MoAgAsS (P3m1) by HSE06 → theoretical smallest valence-to-conduction band separation at the same k-point 1.36 eV
Na₄Li₈Sn₃Te₁₂ (C2) by HSEsol → theoretical smallest valence-to-conduction band separation at the same k-point 1.20 eV, ρ_calc 4.06 g cm⁻³, energy above the convex hull of competing phases 83 meV atom⁻¹
BeF2 (C2/c) by r2SCAN0 → theoretical smallest valence-to-conduction band separation at the same k-point 12.26 eV, ρ_calc 2.41 g cm⁻³, energy above the convex hull of competing phases -2104 meV atom⁻¹ [measured: BeF2 (amorphous, vitreous): density = 2 g/cm³]
Ba2CrRuO6 (P63mc) by r2SCAN → theoretical smallest valence-to-conduction band separation at the same k-point 0.91 eV
Al₄O₅ (P2₁) by r2SCAN → theoretical smallest valence-to-conduction band separation at the same k-point 0.08 eV
LiV2OF7 (C2/m) by r2SCAN+U+rVV10 → theoretical smallest valence-to-conduction band separation at the same k-point 1.53 eV
ZnGa₂GeN₄ (Pmn2₁) by r2SCAN → theoretical smallest valence-to-conduction band separation at the same k-point 2.32 eV [measured: ZnGa2GeN4 (alloy, P63mc): band gap = 3.02 eV]
BaMn2SbP (I4mm) by HSE06 → theoretical smallest valence-to-conduction band separation at the same k-point 0.82 eV
CuTaWO7 (P21/c) by r2SCAN+rVV10 → theoretical smallest valence-to-conduction band separation at the same k-point 0.75 eV
SrLa₂CoO₆ (Cmmm) by r2SCAN+U → theoretical smallest valence-to-conduction band separation at the same k-point 1.35 eV
LaMoN₃ (Pna2₁) by r2SCAN → theoretical smallest valence-to-conduction band separation at the same k-point 1.92 eV
NaCaCuCl4 (P4122) by r2SCAN → theoretical smallest valence-to-conduction band separation at the same k-point 2.49 eV
Al2Mo4O9 (P-3c1) by HSE06 → theoretical smallest valence-to-conduction band separation at the same k-point 1.81 eV, ρ_calc 6.36 g cm⁻³
KBaBi₂MnFe₃O₁₀ (Pmm2) by r2SCAN → theoretical smallest valence-to-conduction band separation at the same k-point 0.62 eV
PbIn2S4 (Pnma) by HSE06 → theoretical smallest valence-to-conduction band separation at the same k-point 2.43 eV
Sr₄BiO₇ (P2₁) by HSE06 → theoretical smallest valence-to-conduction band separation at the same k-point 2.40 eV
LiCuMn₃Se₄ (P4̄3m) by HSE06 → theoretical smallest valence-to-conduction band separation at the same k-point 2.79 eV
Si₈C₇ONH (R3m) by r2SCAN → theoretical smallest valence-to-conduction band separation at the same k-point 2.65 eV
rhombohedral AlF₃ by r2SCAN → theoretical smallest valence-to-conduction band separation at the same k-point 9.08 eV [measured: band gap = 11.0 eV (approximate value)]
LaCoInO₅ (P2₁/c) by r2SCAN+U → theoretical smallest valence-to-conduction band separation at the same k-point 1.07 eV
Cu₂MnHfS₄ (Pmn2₁) by r2SCAN+rVV10 → theoretical smallest valence-to-conduction band separation at the same k-point 0.80 eV
Mg₄VO₅ (P3̄m1) by HSE06 → theoretical smallest valence-to-conduction band separation at the same k-point 3.38 eV
NiCr3O6 (P-1) by r2SCAN+U → theoretical smallest valence-to-conduction band separation at the same k-point 0.41 eV
TiIrP (F-43m) by HSEsol → theoretical smallest valence-to-conduction band separation at the same k-point 2.41 eV, theoretical Eg^SOC 1.65 eV, ρ_calc 9.66 g cm⁻³, energy above the convex hull of competing phases 118 meV atom⁻¹
Lu₂TiO₅ (Pnma) by r2SCAN+U → theoretical smallest valence-to-conduction band separation at the same k-point 3.95 eV
Zr2MoO7 (P21/c) by r2SCAN+rVV10 → theoretical smallest valence-to-conduction band separation at the same k-point 2.72 eV
Ba₂SrWO₆ (Fm3̄m) by HSE06 → theoretical smallest valence-to-conduction band separation at the same k-point 4.29 eV
BiRuO₄ (Pbcn) by HSE06 → theoretical smallest valence-to-conduction band separation at the same k-point 1.46 eV
BaCrSb (P4/nmm) by HSE06 → theoretical smallest valence-to-conduction band separation at the same k-point 0.14 eV
Cs₂MnInF₆ (P4₂/mmc) by HSE06 → theoretical smallest valence-to-conduction band separation at the same k-point 2.74 eV
paramontroseite VO2 (Pnma) by r2SCAN+U → theoretical smallest valence-to-conduction band separation at the same k-point 1.13 eV
HgCdO2 (P21/c) by HSE06 → theoretical smallest valence-to-conduction band separation at the same k-point 1.49 eV